DFT results

Crystal  Space group  Case  Method  Heat of formation [eV atom⁻¹]  measured
sodium hydride  #216  -  r²SCAN+rVV10  -0.22  NaH (rock-salt, Fm-3m): formation enthalpy = -13.7 kcal/mol, or -0.297 eV/atom (298 K)
N1 O1 Sc2  #166  -  r²SCAN  -2.77  -
Al1 B2 O12 P3  #5  -  r²SCAN  -2.58  -
Li1 Mg1 Pt2 Sb2  #115  -  r²SCAN  -0.72  -
Au1 K4 Li5  #139  non-spin-polarized  r²SCAN  -0.10  -
Li1 O6 Ta1 W1  #102  -  r²SCAN  -2.64  -
Pb6MoO6(BO3)2  Cmcm  -  r²SCAN+rVV10  -1.84  -
BaCu3Te3  P4/nmm  -  r²SCAN  -0.53  -
ThRuSi2  Cmcm  -  r²SCAN  -0.81  -
CuCrSe2  R3m  -  r²SCAN  -0.58  -
La1 Na1 Se4 Sn1  #26  -  r²SCAN+rVV10  -1.30  -
Bi2 Fe1 Zr6  #189  -  PBEsol  -0.38  -
B1 yttrium monosulphide  -  -  r²SCAN  -2.26  -
Nb1 Ru2 Ti1  #123  -  r²SCAN  -0.53  -
Na3ReO2N2  Fmm2  -  r²SCAN+rVV10  -1.19  -
N2 Ni1 Ti1 Zr1  #107  -  r²SCAN  -1.46  -
CsZr3Bi3Te  R-3m  -  r²SCAN  -0.60  -
NaLuF4  I4/mcm  -  r²SCAN  -3.94  -
copper(II) telluride  #166  -  r²SCAN+rVV10  -0.06  CuTe (Pmmn): formation enthalpy = -23.6 kJ/mol (powder, 298 K, emf)
Mo2 O8 Sc1 Tl1  #164  -  r²SCAN+rVV10  -2.39  -
Hf1 K1 S2  #194  -  PBE  -1.44  -
As1 Po2 Th1  #63  -  r²SCAN+rVV10  -0.85  -
Be1 Nb1 Si1  #189  -  r²SCAN  -0.40  -
In3 Pd2  #164  -  r²SCAN  -0.56  formation enthalpy = -285 kJ/mol, or -0.5908 eV/atom (300 K, high-temperature direct drop calorimetry)